DFT results

Li2In2SiSe6 (space group Cc, no. 9) by r²SCANh => lattice constant a 12.742 Å, b lattice parameter 7.447 Å, c 12.683 Å, unit-cell angle β 109.69 deg; vs experiment: a = 12.621, b = 7.379, c = 12.58 Å (single crystal, 296 K, single-crystal diffraction, on the paper's own axes)
chalcopyrite-type ZnSiP2 by LAK => lattice constant a 5.436 Å, c 10.530 Å; vs experiment: a = 5.398 Å (chalcopyrite, X-ray diffraction)
CdSb (space group Pbca) by HSE06 => lattice constant a 6.510 Å, b lattice parameter 8.349 Å, c 8.659 Å; vs experiment: a = 6.47 Å (300 K, on the paper's own axes)
RbC8 (space group Fddd) by LAK => lattice constant a 4.958 Å, b lattice parameter 8.588 Å, c 22.927 Å; vs experiment: a = 4.926, b = 8.532, c = 22.471 Å (X-ray diffraction, on the paper's own axes)
mercury fluoride (HgF2) (space group Fm-3m, no. 225) by PBE+D3 => lattice constant a 5.607 Å; vs experiment: a = 5.537 Å
Li2In2SiS6 (space group Cc, no. 9) by LAK => lattice constant a 12.300 Å, b lattice parameter 7.105 Å, c 12.295 Å, unit-cell angle β 110.28 deg; vs experiment: a = 12.074, b = 7.022, c = 12.08 Å (single crystal, 296 K, single-crystal diffraction, on the paper's own axes)
InPS4 (space group I-4) by r²SCAN0 => lattice constant a 5.728 Å, c 9.042 Å; vs experiment: a = 5.623, c = 9.058 Å (diffraction)
barium mercury sulfide (BaHgS2) (space group Pmc2_1, no. 26) by PBE0 => lattice constant a 4.239 Å, b lattice parameter 14.497 Å, c 7.401 Å; vs experiment: a = 4.217, b = 14.409, c = 7.335 Å (296 K, diffraction, on the paper's own axes)
kamiokite (Fe2Mo3O8) by PBEsol => lattice constant a 5.751 Å, c 9.789 Å; vs experiment: a = 5.782, c = 10.07 Å (single crystal, 300 K, synchrotron single-crystal XRD)
A15 Ti3Ir by HSE06 => lattice constant a 4.992 Å; vs experiment: a = 5.009 Å (A15)
cubic AlN (space group F-43m, no. 216) by revTPSS => lattice constant a 4.384 Å; vs experiment: a = 4.38 Å (zincblende)
cesium cadmium gold sulfide (CsCdAuS2) (space group Cmme, no. 67) by r²SCAN+D4 => lattice constant a 6.595 Å, b lattice parameter 14.033 Å, c 6.080 Å; vs experiment: a = 6.583, b = 14.055, c = 6.037 Å (diffraction, on the paper's own axes)